{"compound": "BiTeS2O", "space_group": "P4/nmm, no. 129", "method": "r²SCAN", "D(E) averaged from about 0.2 eV below to about 0.2 eV above E_F [states/eV per atom]": 0.158}
{"compound": "Zr2AuAg (110) surface", "space_group": "P4mm, no. 99", "system": "7.4 Å film", "method": "PET-OMAD-S (machine-learned potential)", "E_surf [J/m²]": 1.55}
{"compound": "Ba2CrO3F (100) surface", "space_group": "P4/nmm, no. 129", "system": "5.9 Å film", "method": "r2SCAN+rVV10", "largest single-site spin moment (m_max) [μ_B]": 2.450}
{"compound": "Cs3Cl2Br (10-10) surface", "space_group": "P-3m1, no. 164", "system": "12.8 Å film", "method": "DFT-LDA", "remark": "doubtful: it includes the strain energy of another functional's geometry", "E_surf [J/m²]": 0.30}
{"compound": "GeP", "space_group": "R3m, no. 160", "system": "nanosheet, 3 layers", "method": "HSE12", "calculated electronic band gap [eV]": 1.18, "experimental value": "bulk GeP (C2/m): band gap 0.9 eV"}
{"compound": "NiGaF6 (10-10) surface", "space_group": "R-3, no. 148", "system": "7.1 Å film", "method": "r²SCAN", "electron affinity χ [eV]": 8.94}
{"compound": "Hf3Mo2Pd (010) surface", "space_group": "Cmmm, no. 65", "system": "6.9 Å film", "method": "TM", "remark": "doubtful: it includes the strain energy of another functional's geometry", "E_surf [J/m²]": 2.91}
{"compound": "BiTeSe4", "space_group": "P2/m", "method": "DFT-LDA", "ΔE_f [eV atom⁻¹]": -0.05}
{"compound": "Ag3PSe4", "space_group": "Pmn21, no. 31", "system": "Ni-on-Ag substitution (NiAg) (site 2 of 2), 1 in 12", "method": "RS-DDH", "calculated maximum gap around the Fermi energy [eV]": 1.228, "calculated HOMO-LUMO energy gap ΔE_HL [eV]": 1.228, "total magnetization of the cell [μ_B]": 1, "largest single-site spin moment (m_max) [μ_B]": 0.896}
{"compound": "Hg3SeTe2 (010) surface", "space_group": "Imm2, no. 44", "system": "6.8 Å film", "method": "Stillinger-Weber (force field)", "E_surf [J/m²]": 0.44}
{"compound": "Ba2Sr4N3H3", "space_group": "C2/m, no. 12", "method": "PET-OMAD-S (machine-learned potential)", "G_H [GPa]": 18.85, "modulus of elasticity (Hill average) [GPa]": 47.06, "Γ-point frequency of the computational cell's topmost phonon branch [1/cm]": 751.1, "mixing enthalpy with respect to P-3m1 Ba2NH and P-3m1 Sr2NH [meV atom⁻¹]": 3.785, "Poisson's ratio (Voigt–Reuss–Hill average)": 0.248, "speed of sound (longitudinal, polycrystalline) [km/s]": 3.494}
{"compound": "La3Au4Sn2 (010) surface", "space_group": "C2/m, no. 12", "system": "7.0 Å film", "method": "HSE", "remark": "doubtful: it includes the strain energy of another functional's geometry", "E_surf [J/m²]": 1.11}
{"compound": "CsK2ScP2O8", "space_group": "P-3m1, no. 164", "method": "r²SCAN", "calculated maximum gap around the Fermi energy [eV]": 4.763, "calculated HOMO-LUMO energy gap ΔE_HL [eV]": 4.763}
{"compound": "Sn2PtS4Se2", "system": "neutral missing Sn atom (VSn) (next to 3 S and 3 Se) in a sheet, 27-atom cell, from the pure elements", "method": "r²SCAN", "energy of formation [eV]": 3.42}
{"compound": "UReB3", "space_group": "P63/mmc, no. 194", "system": "Y-on-U substitution (YU), 1 in 6", "method": "TM", "D(E) averaged from about 0.4 eV below to about 0.4 eV above E_F [states/eV per atom]": 0.513}
{"compound": "Pt3Ag", "space_group": "C2/m, no. 12", "system": "neutral interstitial O atom (O_{i}), 36-atom cell, Ag-rich", "method": "HSE", "remark": "doubtful: it includes the strain energy of another functional's geometry", "energy of formation [eV]": 1.63}
{"compound": "MgCd2SSe2", "space_group": "Imm2, no. 44", "system": "Bi-on-Se substitution (BiSe), 1 in 10", "method": "PBE0-1/3", "calculated maximum gap around the Fermi energy [eV]": 2.026, "calculated HOMO-LUMO energy gap ΔE_HL [eV]": 2.026, "total magnetization of the cell [μ_B]": 1, "largest single-site spin moment (m_max) [μ_B]": 0.306}
{"compound": "Co3CuAu5In6", "space_group": "P31m, no. 157", "system": "middle pair", "method": "r²SCAN", "D(E) averaged from about 0.4 eV below to about 0.4 eV above E_F [states/eV per atom]": 0.440, "electron spin polarization in an energy window around E_F [%]": -40.09, "largest single-site spin moment (m_max) [μ_B]": 1.829}
{"compound": "In3Ga3Al2N8", "space_group": "C222", "system": "B substituting for Al, 12.5% B", "method": "HSE", "lattice parameter along the a axis [Å]": 9.204, "unit-cell parameter b [Å]": 9.306, "c-axis length [Å]": 4.607, "average nearest-neighbor distance at the 4-coordinate dopant site [Å]": 1.664, "ΔV_atom/V_atom [%]": -1.505}
{"compound": "Lu2MnSe4", "space_group": "I41/amd, no. 141", "method": "vdW-DF", "calculated maximum gap around the Fermi energy [eV]": 0.810, "calculated HOMO-LUMO energy gap ΔE_HL [eV]": 0.810}
{"compound": "Ba2CaRuO6", "space_group": "Fm-3m, no. 225", "method": "PBEsol+DMFT", "remark": "not the ground state", "calculated electronic band gap [eV]": 0.00}
{"compound": "TiVFeCo (110) surface", "space_group": "F-43m, no. 216", "system": "4.1 Å film", "method": "BEEF-vdW", "calculated electronic band gap [eV]": 0.00}
{"compound": "TaRh2", "space_group": "Cmmm, no. 65", "method": "GGA-PBEsol", "calculated electronic band gap [eV]": 0.00}
{"compound": "Pd2AgCuIn (11-20) surface", "space_group": "R3m, no. 160", "system": "8.7 Å film", "method": "GGA-PBEsol", "remark": "doubtful: the cells may differ in a second way, such as a distortion that only some of them made, so their differences needn't come from the stated change", "D(E) averaged from about 0.2 eV below to about 0.2 eV above E_F [states/eV per atom]": 0.449}